[r2SCAN+rVV10] BaK2Te2 (space group Cmc21, orthorhombic): bulk modulus B0 = 23 GPa
[r2SCAN+U] CuSiO3 (space group Pnma): bulk modulus B0 = 51 GPa
[DFT-r2SCAN] AlMn4Ti3 (space group P4/mmm, tetragonal): bulk modulus B0 = 52 GPa
[r2SCAN+U] β-O5V2 (space group P21/m, monoclinic): bulk modulus B0 = 48 GPa; vs expt.: O5V2 (Pmmn): bulk modulus = 50 GPa
[DFT-r2SCAN] F2Li4O (space group R-3m, rhombohedral): bulk modulus B0 = 69 GPa
[DFT-r2SCAN] BaCa2(AsO4)2 (space group R-3): bulk modulus B0 = 88 GPa
[DFT-r2SCAN] Co8Hf2Sn3Ti3 (space group Pm-3m, cubic): bulk modulus B0 = 167 GPa
[r2SCAN+U] La11O36V12 (space group P1, triclinic): bulk modulus B0 = 176 GPa
[DFT-r2SCAN] Fe8N (space group I4/mmm, tetragonal): bulk modulus B0 = 191 GPa
[r2SCAN+rVV10] MgV2O6 (space group Cmce): bulk modulus B0 = 49 GPa
[DFT-r2SCAN] Mg2Pd3F15 (space group P-1): bulk modulus B0 = 40 GPa
[DFT-r2SCAN] Zn3TeO6 (space group R3): bulk modulus B0 = 170 GPa
[DFT-r2SCAN] K3CrMn2P3 (space group Cmme): bulk modulus B0 = 31 GPa
[DFT-r2SCAN] InCmO3 (space group R3c, rhombohedral): bulk modulus B0 = 137 GPa
[r2SCAN+rVV10] BaK2SnTe4 (space group I-42m, tetragonal): bulk modulus B0 = 20 GPa
[r2SCAN+U] Fe3O5 (space group C2/c, monoclinic): bulk modulus B0 = 186 GPa
[DFT-r2SCAN] AlFe2GeRu4 (space group R-3m, rhombohedral): bulk modulus B0 = 241 GPa
[DFT-r2SCAN] Mn3N4W (space group Pmn21, orthorhombic): bulk modulus B0 = 130 GPa
[r2SCAN+U] Fe3O6Rh (space group Pna21, orthorhombic): bulk modulus B0 = 190 GPa
[r2SCAN+rVV10] ZnSn2As2 (space group I41/amd): bulk modulus B0 = 58 GPa
[DFT-r2SCAN] Fe4MnNb2Zr (space group R3m, rhombohedral): bulk modulus B0 = 143 GPa
[DFT-r2SCAN] MgNi2Pd9Te2 (space group P4/mmm): bulk modulus B0 = 137 GPa
[r2SCAN+rVV10] Bi2Sb (space group R-3m, rhombohedral): bulk modulus B0 = 31 GPa
[DFT-r2SCAN] MoP (space group P-6m2): bulk modulus B0 = 230 GPa; vs expt.: bulk modulus = 213 GPa (WC-type hexagonal, powder, 300 K, high-pressure synchrotron XRD)